Computed values

Crystal  Space group  System  experiment  Method  Remark  Result
cubic antiperovskite Ca3OPb  -  -  volume = 22.77 Å³/atom (diffraction)  DFT-PBEsol  -  cell volume per atom 22.1 Å^3/atom
zinc-blende GaAs  F-43m  -  volume = 22.59 Å³/atom (diffraction)  optB88-vdW  -  cell volume per atom 24.1 Å^3/atom
MoSeTe  -  two-dimensional (2D) nanosheet, ε_biax = +1.2% in plane  -  DFT (LDA)  without LO-TO splitting  highest Γ-point phonon frequency 321 cm^-1
orthorhombic SeSn  Pnma, No. 62  -  band gap = 0.92 eV (orthorhombic GeSe-type)  GW (G0W0@PBE)  -  theoretical electronic band gap 0.80 eV
Fe2Hf3Si6V  Immm, No. 71  -  -  DFT-PBE  -  maximum local spin moment 0.590 μ_B
BaSrHfZrO6  Pmmm  -  -  GLLB-SC  -  theoretical smallest direct gap 6.515 eV
MgNbO6Ta  P42nm, No. 102  (001)-plane biaxial strain: +2.25%  -  MACE-MPA-0+D3(BJ) (machine-learned potential)  -  strain energy 11.09 meV atom⁻¹; average in-plane stress (σxx + σyy)/2 (tensile > 0) 6.590 GPa
O6ReW  P4/mmm, No. 123  at p = 8 GPa  -  DFT-PBEsol  -  theoretical electronic band gap 0.00 eV
TiMoN2  P3m1  -  -  DFT-PBE  -  ΔEf -0.93 eV/atom
AgLaOS  P3m1, No. 156  at p = 1 GPa  AgLaOS (P4/nmm) at ambient pressure: volume = 18.53 Å³/atom (diffraction)  PET-OMAD-S+D3(BJ) (machine-learned potential)  -  cell volume per atom 20.5 Å^3/atom
CdF2I2K2  P4/mmm, No. 123  -  -  DFT (LDA)  -  average electron effective mass 0.33 m_0
Zr2NiAs2  P63/mmc  -  -  DFT-PBE  -  ΔEf -1.03 eV/atom
Ga2In4LuY  Pmm2, No. 25  (001)-plane biaxial strain: +1%  -  SevenNet-0 (machine-learned potential)  -  cell volume per atom 23.2 Å^3/atom
Al2PtRh  C2/m, No. 12  -  -  DFT-PBEsol  -  incompressibility 188 GPa
RuCo2NiSi8  R3m  -  -  DFT-PBE  -  lattice parameter along the a axis 3.808 angstrom; c-axis length 38.67 angstrom; D_calc 5.153 g/cm3; mean nearest-neighbour distance 2.317 angstrom
Fe6PtPd5  P4/mmm  -2.4% uniaxial strain along [100]  -  DFT-PBE  -  net magnetic moment μ 1.62 Bohr magnetons per atom
Zn2SSe  P3m1  +1% biaxial strain in the (0001) plane  -  DFT-PBE  -  theoretical electronic band gap 1.39 eV
Co2Fe3Ni7  Pmm2, No. 25  (001)-plane biaxial strain: +2.4%  -  MACE-MPA-0 (machine-learned potential)  -  strain energy 9.127 meV atom⁻¹; average in-plane stress (σxx + σyy)/2 (tensile > 0) 5.126 GPa
Al2LaLuO6  I-42m, No. 121  (001)-plane biaxial strain: +1%  -  DFT-r2SCAN  -  average electron effective mass 0.71 m_0
Co9Fe  P-6m2, No. 187  +4.5% uniaxial deformation along [1-100], cell otherwise fixed  -  DFT-PBEsol  -  near-Fermi-level density of states (DOS, window half-width ≈ 0.2 eV) 0.977 states/eV per atom; spin polarization near the Fermi level -66.16 %; maximum local spin moment 2.569 μ_B
WSTe  P-3m1  -  -  PBE+D3(BJ)  without LO-TO splitting  highest Γ-point phonon frequency 400 cm^-1
W3MoO12  I4mm  at 3 GPa  -  DFT-PBEsol  -  (V − V0)/V0 -1.712 %
KMgAs  P4/nmm  -  -  RPBE  -  ΔEf -0.66 eV/atom
FeMnNi2P2  Pmn21, No. 31  (001)-plane biaxial strain: -1%  -  PET-OMat-S (machine-learned potential)  -  cell volume per atom 11.0 Å^3/atom
Fe6Co  C2/m  -0.8% biaxial strain in the (001) plane  -  DFT-PBE  -  lattice parameter along the a axis 16.20 angstrom; length of lattice vector b 3.987 angstrom; c-axis length 2.480 angstrom; D_calc 8.207 g/cm3; mean nearest-neighbour distance 2.440 angstrom; shortest center-to-vertex distance in the Fe coordination polyhedron 2.439 angstrom
rocksalt CTa  Fm-3m, No. 225  uniaxial [001] strain of +1.5%  -  DFT (LDA)  -  theoretical electronic band gap 0.00 eV
ordered Si0.5Ge0.5  Cm, No. 8  (010)-plane biaxial strain: +1.6%  -  GFN1-xTB (tight binding)  -  theoretical smallest direct gap 0.734 eV
CoO2Zn  Cm, No. 8  (001)-plane biaxial strain: -2%  -  MACE-MPA-0 (machine-learned potential)  -  strain energy 5.398 meV atom⁻¹; average in-plane stress (σxx + σyy)/2 (tensile > 0) -3.519 GPa
Mo6Cu7  R-3m  +1% biaxial strain in the (0001) plane  -  EAM (force field)  -  cell volume per atom 14.2 Å^3/atom
Na6SiWO8  P2  -  -  DFT-PBEsol  -  average electron effective mass 3.39 m_0
Co4GeTi  P-6m2, No. 187  -  -  DFT-r2SCAN  -  net magnetic moment μ 0.60 Bohr magnetons per atom
O5TiW  Amm2, No. 38  (010) in-plane biaxial strain of +2.4%, no out-of-plane cell relaxation  -  PBEsol+U  -  theoretical electronic band gap 0.00 eV